At the r2SCAN level, MnRhNi₆ (Fmmm) (remark: doubtful: it includes the strain energy of another functional's geometry) shows a ΔHf of -0.1 eV/atom.
According to vdW-DF-cx, TaMoAuAl₅ (Pmm2) has a N(E) within ~0.2 eV of EF of 0.307 states/eV per atom.
At the r2SCAN level, AlTaN₂O (P4mm) (at 10 GPa) shows a modulus of rigidity (Hill average) of 56.53 GPa, a modulus of elasticity (Hill average) of 148.6 GPa, a C11 of 309.9 GPa, a C12 of 113.9 GPa and a C13 of 114.9 GPa.
According to HSE06, MgGaSiN₃ (Cc) (+2% biaxial strain in the (001) plane) has a calculated smallest valence-to-conduction band gap at the same k-point of 4.761 eV, a harmonic mean of the directional hole effective masses of 1.225 m_e, a strain energy of 10.78 meV atom⁻¹ and a ⟨σ∥⟩ (tension positive) of 7.832 GPa.
According to PBEsol, LaCrH₆ (R3̄m) has a C44 of 35.03 GPa, a largest single-site spin moment (m_max) of 2.060 Bohr magnetons, a ν_VRH of 0.232, a longitudinal sound speed in the polycrystalline material of 4.888 km/s, a polycrystalline shear wave velocity of 2.889 km/s and a Debye temperature from elastic constants of 458.8 K.
According to r2SCAN, In6AlSb7 (R3m) (-2% uniaxial strain along [0001]) has a unit cell dimension a of 4.622 angstrom, a cell parameter along the c axis of 77.22 angstrom, a calculated density of 5.469 g/cm^3, an average nearest-neighbour interatomic distance of 2.784 angstrom, a minimum first-shell coordination distance d_min of In of 2.806 angstrom and a longest In–neighbour distance in the first coordination sphere of 2.823 angstrom.
At the r2SCAN level, WCo₂Ni (I4̄m2) shows a V/N of 12 Å³ per atom.
At the HSE12s level, Cu2In4AsPSe4 (C222) shows a calculated smallest valence-to-conduction band gap at the same k-point of 0.826 eV.
According to PET-OMat-S (machine-learned potential), KHg₄Bi₃ (P4/mmm) has a modulus of rigidity (Hill average) of 4.46 GPa, a modulus of elasticity (Hill average) of 12.77 GPa, a C11 of 45.78 GPa, a C12 of 23.30 GPa, a C13 of 25.69 GPa and a C33 of 37.73 GPa.
At the MN15-L level, α-oxygen (O) (-4.5% biaxial strain in the (100) plane) shows a magnetic moment of 1.0 Bohr magnetons per atom.
At the LDA level, ordered GaAs₀.₅Sb₀.₅ (P3m1) shows a calculated Eg of 0.0 eV. As measured, GaAs0.5Sb0.5 (alloy, F-43m) has a band gap of 0.81 eV.
At the SevenNet-0 (machine-learned potential) level, KAg₃HgC₆N₆ (P312) (remark: without LO-TO splitting) shows a top zone-centre optical mode of 2160 1/cm.
At the PBEsol level, RuO2 (P42/mnm) (-0.5% biaxial strain in the (110) plane) shows a calculated Eg of 0.0 eV. Measurements on unstrained RuO2 (rutile, P42/mnm) find a band gap of 0 eV (metallic, no gap).
At the PBEsol level, PbHg₂S₂Se (Cmc2₁) shows a harmonic mean of the directional hole effective masses of 1.271 m_e.
According to SevenNet-0 (machine-learned potential), Ti2CrRuN4 (P3m1) has a lowest zone-centre optic mode frequency (negative when imaginary) of 12.07 1/cm.
According to rVV10, C₁₄H₁₀N₄O₄ (P1̄) (at 1 GPa) has a V/N of 10 Å³ per atom. Measurements on C14H10N4O4 (P-1) at ambient pressure find a volume of 10.53 Å³/atom (298 K, diffraction).
According to PBEsol+DMFT, Zr₆FeBi₂ (P6̄2m) has a calculated Eg of 0.0 eV.
At the PET-OMat-S (machine-learned potential) level, Y₃Ag₄Al₂ (C2/m) (remark: without LO-TO splitting) shows a top zone-centre optical mode of 272 1/cm.
At the rev-vdW-DF2 level, HfVS₃Te (P3m1) (+3% biaxial strain in the (0001) plane) shows a magnetic moment of 0.2 Bohr magnetons per atom.
At the PBEsol level, InTe₂ (P3̄m1) shows a Debye temperature from elastic constants of 168.8 K.
According to BEEF-vdW, Ga₁₃C₂ (R3̄m) has a ΔHf of 0.2 eV/atom.
At the PET-OMAD-S (machine-learned potential) level, Al₂In₂NPAs₂ (Amm2) shows a V/N of 21 Å³ per atom.
According to SOGGA, Ru₃Co₄Ni (Pm) has a N(E) within ~0.2 eV of EF of 1.399 states/eV per atom, a spin polarization near EF of -15.52 % and a largest single-site spin moment (m_max) of 1.276 Bohr magnetons.
According to r2SCAN, C₁₂H₈Br₂AgN₄ (P1̄) (on the lattice of C12H8Br2CuN4) (remark: doubtful: a missing or small moment may come from starting with too little spin, or none) has a N(E) within ~0.4 eV of EF of 0.104 states/eV per atom.